When an atomically thin sheet of InGaSSe (ε_biax = +3% in plane) is calculated with r²SCAN+D4, the calculated smallest direct gap is 1.682 eV.
When delafossite YCuO2 (R-3m) (at 1.5 GPa) is calculated with mBJ, the calculated smallest direct gap is 2.789 eV.
When high-temperature Ru2Ge3 (biaxial ε∥ = +1.5%, (001) plane) is calculated with r2SCAN, the calculated smallest direct gap is 0.344 eV. Experiment gives unstrained Ru2Ge3 (high-temperature, P-4c2) a band gap of 0.34 eV (thermal gap).
We ran rev-vdW-DF2 on monoclinic PbGeO2 (Cm) (at a pressure of 2 GPa) and found that its calculated smallest direct gap is 1.453 eV.
When monoclinic SnGe2O6 (C2) is calculated with PBEsol, the calculated smallest direct gap is 2.681 eV.
When SrMg2Sb2 (P-3m1) is calculated with HSE06@PBE, the calculated smallest direct gap is 2.108 eV.
When Pb2SSe (Amm2) is calculated with PBE, the calculated smallest direct gap is 0.898 eV. When PbS0.5Se0.5 (alloy, Fm-3m) is measured, the band gap is 0.33 eV (300 K).
We ran PBE+D3 on rhombohedral GaB3SbN3 (R3m) and found that its calculated smallest direct gap is 2.999 eV.